Computed values

crystal, symmetry, system, theory, remark, result, expt.
intermetallic MnFe2Al, "P4/mmm, No. 123", -, HSE, -, density of states within about 0.2 eV of the Fermi energy 0.376 states/eV per atom; spin polarization near the Fermi level -28.81 %; largest atomic spin magnetic moment 3.881 Bohr magnetons, -
Au2Rb2SeS5, "C2, No. 5", on the lattice of K2Au2SeS5, revM11, -, computed band-gap energy 7.5 eV, -
CuRb2Po2, "Ibam, No. 72", -, r²SCAN, -, E_form -0.6 eV/atom, -
Ba2TlPCl2, P-6m2, -, DFT-LDA, doubtful, harmonic mean of the directional hole effective masses 1.092 m0, -
intermetallic Ta7Mo, "R-3m, No. 166", -, DFT-LDA, -, density of states within about 0.2 eV of the Fermi energy 1.143 states/eV per atom, -
intermetallic Ta2Ru2Al, "P4/mbm, No. 127", -, MACE-MPA-0 (machine-learned potential), -, E_form -0.3 eV/atom, -
Sc2ZnSnN4 (scandium zinc tin nitride), "Pm, No. 6", -, r²SCAN, doubtful, harmonic mean of the directional hole effective masses 1.646 m0, -
In2GeSTe2, "P3m1, No. 156", -, r²SCAN, -, density of states within about 0.2 eV of the Fermi energy 0.257 states/eV per atom, -
Ag2SnSbSe4, P2/m, -3.6% biaxial strain in the (001) plane, GGA-PBEsol, -, atomic volume 22 Å³/atom, -
Sn3Ge12C, "P3m1, No. 156", -, MACE-MPA-0 (machine-learned potential), -, Hill shear modulus 27.87 GPa; Young's modulus E in the Hill approximation 72.57 GPa; elastic stiffness c11 96.76 GPa; elastic stiffness c12 42.91 GPa; elastic stiffness c13 38.68 GPa; elastic stiffness c33 115.9 GPa, -
intermetallic Y2Pt3PdSn2, "P3m1, No. 156", on the lattice of Y2Pt3PdGa2, r²SCAN, -, "elastic stiffness c33 222.3 GPa; elastic stiffness c44 69.98 GPa; ν (Hill average) 0.346; speed of sound (longitudinal, polycrystalline) 4.764 km s⁻¹; S-wave velocity of the polycrystalline material 2.311 km s⁻¹; θD^el 291.5 K", -
YWP3 (yttrium tungsten phosphide), "Cmcm, No. 63", -, SevenNet-l3i5 (machine-learned potential), doubtful: it relaxed to a cell whose proportions differ from the given one's by over 8%, lowest Γ-point phonon frequency excluding acoustic modes (imaginary reported as negative) 56.62 cm^-1, -
LaAlWO6, P312, -, GGA-PBEsol, -, atomic volume 13 Å³/atom, -
NaLaIn2Cl6 (sodium lanthanum indium chloride), "R3, No. 146", -, GGA-PBEsol, doubtful, me* 6.50 m0, -
alpha-GaAgO2, -, +1.5% biaxial strain in the (0001) plane, TPSSh, -, computed minimum direct band gap 2.778 eV; ΔE vs. the undeformed cell 4.548 meV/atom; mean in-plane stress σ∥ (positive = tensile) 4.317 GPa, unstrained GaAgO2 (Pna21): band gap 2.2 eV (powder)
C6H3Cl2NO2, "P21/m, No. 11", at 6 GPa, SOGGA, -, harmonic mean of the directional hole effective masses 3.276 m0, -
Ge3S2Te4, "P3m1, No. 156", at 4 GPa, DFT-LDA, -, atomic volume 22 Å³/atom, -
SnGe (tin germanide), "C2/m, No. 12", -2.4% biaxial strain in the (010) plane, GGA-PBEsol, doubtful, mean Fermi speed 9.115 10⁵ m/s, -
SiO2, P6322, -1.6% uniaxial strain along [11-20], r²SCAN, doubtful: the cell's symmetry or starting geometry may have kept it from a lower structure, ΔE vs. the undeformed cell 1.114 meV/atom, -
TiCr2MnO8, Cm, -, GGA-PBEsol, -, atomic volume 11 Å³/atom, -
In2Al5P5Sb2, R3m, -, GGA-PBEsol, -, atomic volume 24 Å³/atom, -
Fe5GaSi2 (iron gallium silicide), "I4/mmm, No. 139", -, PET-OMat-S (machine-learned potential), -, Hill shear modulus 117.5 GPa; Young's modulus E in the Hill approximation 296.6 GPa; elastic stiffness c11 315.6 GPa; elastic stiffness c12 155.6 GPa; elastic stiffness c13 154.1 GPa; elastic stiffness c33 308.8 GPa, -
Cd2HfZrN4, Cmmm, -, HSE, -, density of states within about 0.4 eV of the Fermi energy 0.187 states/eV per atom, -
PbB2O4, Cccm, -, GGA-PBEsol, -, k (193 nm) 1.177, -